DFT results

Compound, Space group, Case, expt., Functional, Remark, Result
O₆Ru₂Sr, No. 162, -4.5% (0001) biaxial strain, -, LDA, -, lowest optical phonon at the zone centre (negative if imaginary) 110.4 cm⁻¹
BeGeMgTe₄, No. 82, -, -, GGA-PBEsol, -, lowest optical phonon at the zone centre (negative if imaginary) 52.42 cm⁻¹
indium monotelluride-II, -, +1.2% (111) biaxial strain, -, HSE06, "doubtful: the k-mesh, or the interpolation on it, may be too coarse", lowest optical phonon at the zone centre (negative if imaginary) 74.93 cm⁻¹
MoNb₂Ti, No. 225, -, "MoNb2Ti (alloy, Im-3m): electron–phonon coupling constant = 0.55 (by McMillan's formula, McMillan formula from Tc and Debye temperature)", GGA-PBEsol, -, lowest optical phonon at the zone centre (negative if imaginary) 161.5 cm⁻¹; electron-phonon coupling constant λ 1.053; electrons' mean free path at 300 K 2.405 nm
CuGeTi₂, No. 123, +0.5% (001) biaxial strain, -, PET-OMat-S (machine-learned potential), -, lowest optical phonon at the zone centre (negative if imaginary) 118.8 cm⁻¹
ordered Si₀.₅Sn₀.₅, No. 156, -, -, GFN1-xTB (tight binding), -, lowest optical phonon at the zone centre (negative if imaginary) 28.77 cm⁻¹
CoGaRuTi, No. 216, -, -, HSE06, -, lowest optical phonon at the zone centre (negative if imaginary) 231.9 cm⁻¹
Cu5SbTe2, I4/mmm, -, -, r2SCAN+rVV10, -, lowest optical phonon at the zone centre (negative if imaginary) 51.17 cm⁻¹
O₅RuW, No. 107, -, -, HSE06, doubtful, lowest optical phonon at the zone centre (negative if imaginary) -1061 cm⁻¹
W2RuNi, Pmm2, -, -, GGA-PBEsol, -, lowest optical phonon at the zone centre (negative if imaginary) 82.57 cm⁻¹
ordered Mg₀.₂Zn₀.₈S₀.₆Te₀.₄, No. 44, "ε_[100] = +2%, uniaxial", -, r²SCAN, -, lowest optical phonon at the zone centre (negative if imaginary) 42.89 cm⁻¹; mean electronic relative permittivity 5.995; long-wavelength refractive index (mean over directions) 2.448
Br₂CaO₄, No. 68, keeping the SrO₄Br₂ lattice, -, MACE-MPA-0+D3(BJ) (machine-learned potential), -, lowest optical phonon at the zone centre (negative if imaginary) 71.99 cm⁻¹
Br₂Ca₄PSb, No. 10, -, -, PET-OMAD-S (machine-learned potential), -, lowest optical phonon at the zone centre (negative if imaginary) 34.81 cm⁻¹
CaSbSn₂, No. 123, -, -, GGA-PBEsol, -, lowest optical phonon at the zone centre (negative if imaginary) 56.93 cm⁻¹
Sc3In3Al2N8, P2/m, -1% uniaxial strain along [010], -, GGA-PBEsol, -, lowest optical phonon at the zone centre (negative if imaginary) 121.0 cm⁻¹; mean electronic relative permittivity 8.455; long-wavelength refractive index (mean over directions) 2.908
CuMg₃Rh₂, No. 65, -, -, r²SCAN, -, lowest optical phonon at the zone centre (negative if imaginary) 79.32 cm⁻¹
N₄Ta₃V₃, No. 99, -, -, GGA-PBEsol, -, lowest optical phonon at the zone centre (negative if imaginary) 63.92 cm⁻¹; resistivity from phonons at 300 K (in the basal plane) 25.15 μΩ cm; resistivity from phonons at 300 K (along c) 62.13 μΩ cm; electron-phonon coupling constant λ 0.564; electrons' mean free path at 300 K 4.641 nm
AlMo, No. 51, -, -, MACE-MPA-0 (machine-learned potential), -, lowest optical phonon at the zone centre (negative if imaginary) -56.15 cm⁻¹
BaMn₂Sb₂, No. 139, "ε_[100] = +2%, uniaxial", -, MACE-MPA-0 (machine-learned potential), not the ground state, lowest optical phonon at the zone centre (negative if imaginary) 47.13 cm⁻¹
NiSiTa, No. 216, at p = 10 GPa, -, HSE12s, -, lowest optical phonon at the zone centre (negative if imaginary) 261.1 cm⁻¹
B₄NP₃, No. 156, -, -, GGA-PBEsol, -, lowest optical phonon at the zone centre (negative if imaginary) 153.1 cm⁻¹
NbRu₂, No. 71, -, -, GGA-PBEsol, -, lowest optical phonon at the zone centre (negative if imaginary) 107.7 cm⁻¹
GaAl2BSb4, Pm, -, -, optPBE-vdW, -, lowest optical phonon at the zone centre (negative if imaginary) 52.79 cm⁻¹
ordered Cd₀.₄Mg₀.₆S₀.₆Se₀.₄, No. 44, -, -, r²SCAN, -, lowest optical phonon at the zone centre (negative if imaginary) 40.02 cm⁻¹
Sc2Ni2Sn, Cmmm, -, -, PET-OMat-S (machine-learned potential), -, lowest optical phonon at the zone centre (negative if imaginary) 104.6 cm⁻¹
AuInSc₂, No. 123, -, -, GGA-PBEsol, -, lowest optical phonon at the zone centre (negative if imaginary) 74.80 cm⁻¹
ordered CsK₀.₅Rb₀.₅Te, No. 115, -, -, r²SCAN, -, lowest optical phonon at the zone centre (negative if imaginary) 34.41 cm⁻¹; mean electronic relative permittivity 3.263; long-wavelength refractive index (mean over directions) 1.806; birefringence (extraordinary less ordinary index) 0.000
chalcopyrite magnesium silicon phosphide, -, at p = 1 GPa, -, GGA-PBEsol, -, lowest optical phonon at the zone centre (negative if imaginary) 111.7 cm⁻¹; mean lattice thermal conductivity at 300 K 16.18 W/(m K); lattice thermal conductivity across the c axis at 300 K 16.73 W/(m K); lattice thermal conductivity along the c axis at 300 K 15.09 W/(m K); mean lattice thermal conductivity at 300 K with a single isotope of each element 16.47 W/(m K)
C49 titanium disilicide, -, "uniaxial [001] strain of +4.5%, laterally clamped", -, HSE06, -, lowest optical phonon at the zone centre (negative if imaginary) 185.8 cm⁻¹
AlCo₂Cu, No. 225, -, -, HSEsol, doubtful, lowest optical phonon at the zone centre (negative if imaginary) 187.0 cm⁻¹
Au₂CaIn, No. 123, -, -, GGA-PBEsol, -, lowest optical phonon at the zone centre (negative if imaginary) 34.09 cm⁻¹
PdAuIn, Imma, -, -, r²SCAN, -, lowest optical phonon at the zone centre (negative if imaginary) 30.01 cm⁻¹